1. zinc-blende magnesium telluride, +1% biaxial strain in the (110) plane: HSE06@PBE theoretical E$_{gap}$ 3.11 eV; vs lab value: unstrained MgTe (F-43m): band gap = 3.5 eV (quoted in the Experimental column of Table 1)